Computed values

1. ScSeCl (Pmmn), on the lattice of ScSCl: PET-OMAD-S+D3(BJ) (machine-learned potential) bulk modulus K 56 GPa
2. Cu3In2Sb (Amm2): PBEsol atomic volume 18.0 Å3/atom
3. Li$_2$SiS$_2$Se (No. 44): r2SCAN calculated direct gap E$_g$,dir 2.354 eV
4. Zr$_3$Se$_5$Te (No. 146), -4.5% biaxial strain in the (0001) plane: TM calculated energy band gap 0.00 eV
5. rock salt KBr, +3% uniaxial strain along [111]: PET-MAD-S 1.6+D3(BJ) (machine-learned potential) atomic volume 35.4 Å3/atom [expt.: unstrained KBr (Fm-3m): volume 35.94 Å³/atom (diffraction)]
6. Ge2Sn3ZnO6 (P4mm): r2SCAN+rVV10 hole conductivity effective mass (directional harmonic mean) 1.263 m_0
7. rutile-type PdF$_2$: r2SCAN (remark: without LO-TO splitting) highest-frequency Γ mode without LO–TO splitting 424 cm⁻¹
8. Zr4HfSiN2 (P-6m2): r2SCAN average DOS within approximately ±0.2 eV of the Fermi level 0.568 states/eV per atom
9. C$_5$FeO$_5$ (No. 15), at 1.5 GPa: r2SCAN+rVV10 electron effective mass m* 3.33 m_0
10. wurtz-stannite AgCd$_2$GaS$_4$, -2.4% uniaxial strain along [001]: PBEsol atomic volume 22.7 Å3/atom [expt.: unstrained AgCd2GaS4 (Pmn21): volume 23.30 Å³/atom (293 K, diffraction)]
11. TaTiV$_2$Pd$_{12}$ (No. 139): r2SCAN (remark: doubtful: it includes the strain energy of another functional's geometry) formation energy per atom -0.43 eV per atom
12. HfIrAg (No. 63), on the lattice of HfIrCu: r2SCAN elastic Debye temperature θ$_D$ 295.0 K